Formula & Symmetry & System & Functional & Remark & Result & experiment \\
\hline
trititanium pentoxide & - & (001) slab, about 10 Å thick, with W for the outermost Ti & LDA & - & near-Fermi-level density of states (DOS, window half-width ≈ 0.2 eV) 0.486 states/eV per atom & - \\
MnSSe & P2/m & sheet, 2 layers & rev-vdW-DF2 & - & total magnetic moment per atom 0.89 Bohr magnetons per atom & - \\
B1 magnesium selenide & - & - & LDA & - & Poisson's ratio (Hill) 0.222; polycrystalline longitudinal sound velocity 5.508 km s⁻¹; aggregate shear-wave velocity VS 3.292 km s⁻¹; Debye temperature from elastic constants 402.3 K & - \\
cubic aluminum arsenide & - & neutral Al antisite on the As site, 32-atom cell, As-rich & PBE & - & E_f 4.72 eV & - \\
monoclinic ordered InTe0.5Se0.25S0.25 & Pm & two-dimensional structure, 2 layers & PBE+D3(BJ) & - & cleaving energy 0.30 J m⁻² & - \\
Cr3Te4 & C2/m & (110) surface, 3.7 Å film & SevenNet-0 (machine-learned potential) & - & surface energy per unit area 0.37 J m⁻² & - \\
rhombohedral InAlO3 & R32 & - & MACE-MPA-0 (machine-learned potential) & - & V/N 10.8 Å3/atom & - \\
InGaAl2Sb4 & Cm & (010) surface, 6.6 Å film & r2SCAN & - & conduction band minimum below the vacuum level 4.76 eV & - \\
(1 1 0)-oriented B2 CoTi surface & - & 6.3 Å film & vdW-DF2 & - & electron work function 3.81 eV & - \\
monoclinic PbMg2I6 & Cm & - & WC & - & calculated bandgap energy 2.39 eV & - \\
monoclinic WMo2S6 & Cm & two-dimensional structure, 1 layer & HSE06@PBE & - & IP 6.01 eV & - \\
rhombohedral ordered ZnS0.5Se0.5 & R3m & neutral S antisite on the Se site, 28-atom cell, from the pure elements & PBEsol & - & E_f -0.33 eV & - \\
(11-20)-oriented trigonal CoAgCu surface & P3m1 & 4.0 Å film & PBEsol & not the ground state & calculated bandgap energy 0.00 eV & - \\
orthorhombic silver sulphide & Cmcm & - & PBE & - & calculated bandgap energy 1.19 eV & Ag2S (P21/c): band gap 1.0 eV (diffuse reflectance spectroscopy) \\
tetragonal CdTeMoO6 & P-421m & two-dimensional structure, 1 layer & r2SCAN+D3(BJ)-ATM & - & conduction band minimum below the vacuum level 4.68 eV & - \\
hcp Ag & P63/mmc & (10-10) surface, 14.9 Å film & revPBE & - & surface energy per unit area 0.77 J m⁻² & Ag (Fm-3m): mean surface energy 1.14 J/m² (crystal-vapour) \\